Computed values

WMo2ReS8 (P3m1), biaxially strained by +3.6% in the (0001) plane / PBE+D3(BJ) / V/N: 18.2 Å³/atom
NbBiO5 (Cc) / r2SCAN meta-GGA (remark: doubtful: it includes the strain energy of another functional's geometry) / ΔEf: -1.86 eV atom⁻¹
Nb3Te4 (P6_3/m), uniaxially strained by -1% along [1-100] / r2SCAN meta-GGA / density of electronic states g(E) within roughly 0.4 eV on either side of the Fermi level: 0.384 states/eV per atom / strain energy: 0.594 meV/atom / stress along the uniaxial loading direction (positive for tension): -0.711 GPa
Cr3NiO6 (R3) / CHGNet 0.3.0 (machine-learned potential) (remark: not the ground state) / B0: 137 GPa
SiGe3O8 (Immm), at 3 GPa / rigid-ion Morse (force field) / V/N: 9.1 Å³/atom
ordered W0.125Mo0.875N (Cm), biaxially strained by -3% in the (010) plane / SevenNet-0 (machine-learned potential) / strain energy: 26.91 meV/atom / average of the two in-plane principal stresses (tension taken as positive): -13.63 GPa
BaGeO3 (R32) / r²SCAN+rVV10 / hole effective mass (harmonic mean over directions): 2.018 m0
LiCr2InF8 (I422), spin-polarized, FM / PBE0 / maximum site-projected spin moment: 3.764 μB
Si2GeO6 (C222), biaxially strained by -1.6% in the (001) plane / HSE06@PBE / calculated Eg (direct): 6.435 eV
ordered MgS0.25Se0.5Te0.25 (Pm) / DFT (PBEsol) / B0: 46 GPa
B20 CoSi (P2_13), biaxially strained by +2.4% in the (111) plane / PET-OMat-S+D3(BJ) (machine-learned potential) (remark: without LO-TO splitting) / maximum zone-center phonon frequency (no LO-TO splitting): 444 cm⁻¹ [measured: unstrained CoSi (B20 cubic, P213): highest zone-centre phonon 423.4 cm⁻¹ (single crystal, 40 K, inelastic neutron scattering)]
HoFe2Al2Ge (P6/mmm) / DFT (PBE) / V/N: 15.8 Å³/atom
CoPtNi6 (Fm-3m) / r2SCAN meta-GGA / density of electronic states g(E) within roughly 0.2 eV on either side of the Fermi level: 0.802 states/eV per atom / degree of spin polarisation around EF: -64.21 % / maximum site-projected spin moment: 1.959 μB
CdI2, freestanding sheet, in-plane εxx = εyy = +1% / DFT (PBEsol) / mean nearest-neighbor separation: 2.981 Å / thickness between the outermost atoms: 3.370 Å / d_min(Cd–first shell): 2.981 Å / first-shell Cd bond distance (max.): 2.981 Å
SrPd2As2 (P4/mmm) / PET-OMat-S (machine-learned potential) / ΔEf: -0.74 eV atom⁻¹
ordered Mo0.5W0.5N (Imm2) / AM05 / V/N: 10.0 Å³/atom
Co4Ti4Ge7 (I4/mmm) / DFT (PBE) / lattice parameter along the a axis: 12.88 Å / c-axis length: 5.094 Å
ZnS (P3m1), under +4.5% shear between [1-100] and [11-20] / DFT (PBE) / mean nearest-neighbor separation: 2.348 Å / d_min(Zn–first shell): 2.346 Å / first-shell Zn bond distance (max.): 2.374 Å
FePd3Ni3Al (P-4m2) / PET-OMat-S (machine-learned potential) / V/N: 13.0 Å³/atom
Li5MoNAs2 (P4/mmm) / MACE-MPA-0 (machine-learned potential) / GH: 36.22 GPa / polycrystalline Young's modulus (Hill): 90.79 GPa / elastic constant C11: 85.70 GPa / elastic constant C12: 34.79 GPa / elastic constant C13: 34.52 GPa / elastic constant C33: 212.9 GPa
Pb2SiC (Cm) / DFT (PBEsol) / V/N: 21.3 Å³/atom
Cs2PbSnI6 (Pmc2_1), biaxially strained by +1.5% in the (001) plane / DFT-LDA / strain energy: 1.279 meV/atom / average of the two in-plane principal stresses (tension taken as positive): 0.338 GPa
YB6 (Pm-3m) / r2SCAN meta-GGA / minimum optical phonon frequency ω_min at the Γ point (imaginary modes negative): 118.0 cm⁻¹
NiCu2 (I4/mmm) / DFT (PBE) (remark: doubtful: it includes the strain energy of another functional's geometry) / ΔEf: 0.05 eV atom⁻¹